Within r²SCAN+rVV10, Zn(OH)F (Pnma, orthorhombic) is found to have a B_0 of 85 GPa. Within r²SCAN+rVV10, Tl8Al4Si2Te3Se11 (P1, triclinic) is found to have a B_0 of 19 GPa. Within r²SCAN, Fe5Ga (Cmmm) is found to have a B_0 of 152 GPa. Cs2Sr3Ti4O11F2 (Fmm2, orthorhombic) was studied in r²SCAN+rVV10, where its B_0 equals 80 GPa. KNiVO4 (R-3, rhombohedral) was studied in r²SCAN+U, where its B_0 equals 66 GPa. Ag2WS4 (I-42m, tetragonal) was studied in r²SCAN, where its B_0 equals 17 GPa. Within r²SCAN, Th2Tc3CoSi4 (Ccce, orthorhombic) is found to have a B_0 of 158 GPa. beta-V2O5 was studied in r²SCAN+U+rVV10, where its B_0 equals 88 GPa. In the lab, V2O5 (Pmmn) shows a bulk modulus of 50 GPa. Within r²SCAN+rVV10, Cs3Ga7Ge6As4 (F-43m, cubic) is found to have a B_0 of 56 GPa. Within r²SCAN, Ca11CdO12 (P4/mmm, tetragonal) is found to have a B_0 of 119 GPa. Sc4Rh3Sn (P4/mmm, tetragonal) was studied in r²SCAN, where its B_0 equals 125 GPa. Rb8Na3InAl4F24 (Pm-3m) was studied in r²SCAN, where its B_0 equals 47 GPa. In2GaAl9Sb12 (Pm, monoclinic) was studied in r²SCAN+rVV10, where its B_0 equals 55 GPa. Within r²SCAN+D4, Sb5Te (C2/m) is found to have a B_0 of 21 GPa. Within r²SCAN+rVV10, 2H-CoO2H is found to have a B_0 of 241 GPa. Within GGA-PBEsol, delta-MoN (P6_3mc, hexagonal) is found to have a B_0 of 367 GPa. When it is measured, the bulk modulus is 345 GPa (powder, synchrotron X-ray diffraction in a diamond anvil cell). Within r²SCAN, Zn2Sn3Sb2O13 (P-1) is found to have a B_0 of 152 GPa. Within r²SCAN, Pt2Al2Si (P-3m1, trigonal) is found to have a B_0 of 166 GPa. Within r²SCAN+rVV10, KLa3Pd2Te3 (P-3m1, trigonal) is found to have a B_0 of 45 GPa. HfTi5Cr6C9 (Cm, monoclinic) was studied in r²SCAN, where its B_0 equals 188 GPa. Within r²SCAN+rVV10, AgS3 (C2, monoclinic) is found to have a B_0 of 31 GPa. Ni3Ga3Bi (P-3m1, trigonal) was studied in r²SCAN, where its B_0 equals 66 GPa. Within r²SCAN, LiMgHf2B6 (R3m, rhombohedral) is found to have a B_0 of 109 GPa. Within r²SCAN+rVV10, anti-ThCr2Si2-type Gd2BiO2 is found to have a B_0 of 76 GPa.